DFT results

HSE12s run on WNiSb2 (P6_3/mmc) finished: calculated electronic band gap = 0.00 eV
rev-vdW-DF2 run on Re3S2Se2Te2 (P3m1) finished: calculated electronic band gap = 0.00 eV
LAK run on herzenbergite (tin monosulfide), +1.6% biaxial strain in the (001) plane, other dimensions held finished: calculated electronic band gap = 1.58 eV [experimental value: unstrained SnS (alpha-SnS, orthorhombic Pnma): band gap = 1.05 eV]
M06 run on MgLi2SiS2Se2 (Pm), Pm order with 58% unlike pairs finished: calculated electronic band gap = 4.52 eV
rSCAN run on GeSnC (P-3m1) finished: calculated electronic band gap = 0.00 eV
HSE06 run on stannite SnCdCu2Te4 finished: calculated electronic band gap = 0.67 eV
r²SCAN run on PdVN2 (I-42d) finished: calculated electronic band gap = 0.00 eV
HSE06 run on ZnTiF6 (Fm-3m), at 16 GPa finished: calculated electronic band gap = 6.49 eV